trigonal AgC2N3 (space group P3121, #152), [0001], [11-20] shear strain component = +6.75% by HSE06+BSE => refractive index at λ = 589 nm from the Bethe–Salpeter equation 2.108
BiIn2S6Sb (space group Pmn21, #31) by DFT-HSE06 => calculated direct gap E_g,dir 2.404 eV
ordered Si0.1Ge0.9 (space group Cm, #8) by DFT-PBEsol => S-wave velocity of the polycrystalline material 3.165 km/s, Debye temperature from elastic constants 368.9 K
B1 InSe, uniaxial strain ε = +3% along [001] by PET-OMAD-S (machine-learned potential) => strain-induced change in total energy 3.811 meV/atom, uniaxial stress (tension positive) 1.569 GPa
MnB (space group Cmcm) by vdW-DF-cx => calculated band gap E_g 0.00 eV [experiment: MnB (Pnma): band gap = 0 eV (a metal, no gap)]
Fe5Co (space group Cmmm), on the lattice of Fe5Ir by DFT-PBEsol => average DOS within approximately ±0.2 eV of the Fermi level 0.644 states/eV per atom, spin polarisation near the Fermi level 20.40 %, largest local spin magnetic moment μ_spin 2.592 μB
PbTe2 (space group I4/mcm), +2.25% shear strain between [110] and [001] by DFT (LDA) => wavenumber of the lowest-lying optical phonon at the Brillouin zone centre (negative if imaginary) -27.50 1/cm
C6HfSi2Ti3 (space group P3m1, #156), (0001) plane strained biaxially by -0.75% by DFT-PBEsol (remark: without LO-TO splitting) => highest phonon wavenumber at q = 0 (without LO–TO splitting) 793 1/cm
Al3As2GaP2 (space group Pmm2, #25) by SCAN (remark: doubtful: it includes the strain energy of another functional's geometry) => ΔH_f -0.61 eV per atom
GaAlO3 (space group R3m), at 1 GPa by HSE06+BSE => refractive index at λ = 589 nm from the Bethe–Salpeter equation 1.922
GaLaSe2 (space group Pmn21, #31) by optB88-vdW (remark: doubtful: it includes the strain energy of another functional's geometry) => ΔH_f -1.45 eV per atom
AlGa2In2P5 (space group Imm2, #44) by DFT-r2SCAN => harmonic average of the effective mass of holes over crystal directions 0.252 m_0
BaZnAuGa2 (space group Imm2) by DFT-PBEsol => ΔH_f -0.49 eV per atom
beta-O3Te, uniaxial strain ε = +1.6% along [0001] by r2SCAN+D3(BJ) => atomic volume 11.4 A^3/atom [experiment: unstrained O3Te (R-3c): volume = 11.27 Å³/atom (diffraction)]
MnY2Zn3 (space group P4/mmm, #123) by DFT-PBEsol => atomic volume 18.8 A^3/atom
AgAlO2 (space group P63/mmc, #194) by TASK => calculated band gap E_g 2.39 eV [experiment: AgAlO2 (orthorhombic β, Pna21): band gap = 2.95 eV]